DFT results

CdIn₂SnSb₄ [Cm, monoclinic], (001) biaxial strain, ε = +1.5% by DFT-PBEsol -> average volume per atom 35.0 A^3/atom
Na₂Mg₅Sn₃ [I4/mmm, tetragonal], (001) biaxial strain, ε = +0.75% by DFT-PBEsol -> DOS near EF (about ±0.2 eV) 0.325 states/eV per atom, energy relative to the unstrained structure 0.216 meV atom⁻¹, average of the two in-plane principal stresses (tension taken as positive) 0.169 GPa
delafossite copper indium oxide, (101̄0) biaxial strain, ε = -1.6% by PET-MAD-S 1.6 (machine-learned potential) -> energy relative to the unstrained structure 6.020 meV atom⁻¹, average of the two in-plane principal stresses (tension taken as positive) -4.482 GPa
SnGeSi [Imma, orthorhombic] by PET-OMat-S (machine-learned potential) -> ΔEf 0.12 eV atom⁻¹
ordered Hf₀.₃₇₅Ti₀.₆₂₅N [P4/mmm, tetragonal] by SevenNet-l3i5 (machine-learned potential) -> elastic Debye temperature θD 590.7 K
tungsten trisulphide [P4/nmm, tetragonal] by DFT-PBEsol -> mass density 3.990 g/cm3, average nearest-neighbour interatomic distance 2.211 Å, cell length a 6.310 Å, c-axis lattice parameter 5.853 Å, mean radius of the first coordination shell around the sulfur site 2.267 Å
Sr2HfGeO6 [Fm-3m] by r²SCAN+rVV10 -> C44 114.3 GPa, ν_VRH 0.248, polycrystalline longitudinal elastic wave velocity vl 7.002 km s⁻¹, shear sound speed (polycrystalline) 4.051 km s⁻¹, elastic Debye temperature θD 581.3 K
pyrite-type platinum dibismuthide by DFT-PBE -> DOS near EF (about ±0.4 eV) 0.363 states/eV per atom
anatase-type ZrO2 [I41/amd] by rSCAN (remark: doubtful: it includes the strain energy of another functional's geometry) -> ΔEf -3.76 eV atom⁻¹ [experiment: ZrO2 (phase not stated): formation enthalpy -1090 kJ/mol, or -3.78 eV/atom (298 K)]
Hf2ZrTiSe8 [P-3m1] by r²SCAN+D3(BJ) -> average volume per atom 24.4 A^3/atom
Sc₂Ge₃Te₆ [R3m, rhombohedral] by rVV10 (remark: doubtful: it includes the strain energy of another functional's geometry) -> ΔEf -0.55 eV atom⁻¹
cubic CsPbBr3 [Pm-3m], -1.2% uniaxial strain along [110] by DFT-PBE -> hole conductivity effective mass (directional harmonic mean) 0.180 m_e, energy relative to the unstrained structure 0.285 meV atom⁻¹, axial stress under uniaxial loading (tensile positive) -0.174 GPa [experiment: unstrained CsPbBr3 (Pnma): hole mass 0.24 m_e (single crystal, angle-resolved photoelectron spectroscopy)]
ordered MgS₀.₅Te₀.₅ [P4/mmm, tetragonal] by DFT-PBEsol -> average volume per atom 21.8 A^3/atom
Ge2SSe, sheet by LAK -> calculated energy band gap 1.37 eV
ordered AlP₀.₂₅As₀.₅Sb₀.₂₅ [Pmm2, orthorhombic] by DFT-PBE -> average volume per atom 24.3 A^3/atom
cesium thallium trichloride [Fm3̄m, cubic] by DFT-PBEsol -> average volume per atom 33.6 A^3/atom
ordered Cd₀.₅Zn₀.₅S₀.₅Se₀.₅ [P3m1, trigonal], in the MgZnSSe lattice by HSE06@PBE -> calculated energy band gap 1.98 eV [experiment: Cd0.5Zn0.5S0.5Se0.5 (wurtzite, P63mc): band gap 2.45 eV (film, 300 K, optical transmission)]
FeCoMn₂ [F4̄3m, cubic] by DFT-r2SCAN -> magnetic moment per atom 3.03 μB/atom
BaSrHf2O6 [P4/mmm] by WC -> calculated smallest direct gap 3.813 eV
Mn₃Co₃AsP₂ [P6̄2m, hexagonal], strained +6.75% in shear between [11̄00] and [112̄0] by PET-OMat-S (machine-learned potential) -> energy relative to the unstrained structure 13.88 meV atom⁻¹, σ_shear 5.523 GPa
ordered Cd₀.₅Hg₀.₅Te [P3m1, trigonal] by Stillinger-Weber (force field) (remark: without LO-TO splitting) -> highest Γ-point phonon frequency 198 1/cm
SnMoS3Se [P3m1], at 3 GPa by rVV10 -> cell length a 3.537 Å, c-axis lattice parameter 11.41 Å, mass density 5.235 g/cm3, average nearest-neighbour interatomic distance 2.542 Å, shortest center-to-vertex distance in the S coordination polyhedron 2.487 Å, longest S bond length in the first coordination shell 2.561 Å
ordered PbSe₀.₅Te₀.₅ [R3̄m, rhombohedral], (0001) biaxial strain, ε = -1% by PBEsol0 -> calculated energy band gap 1.36 eV [experiment: unstrained PbSe0.5Te0.5 (alloy, Fm-3m): band gap 0.3 eV (300 K, optical gap)]
TaRe [P4/nmm, tetragonal] by DFT-PBE -> mass density 18.52 g/cm3, average nearest-neighbour interatomic distance 2.746 Å, cell length a 3.193 Å, c-axis lattice parameter 6.459 Å, average nearest-neighbor distance at the 8-coordinate Re site 2.758 Å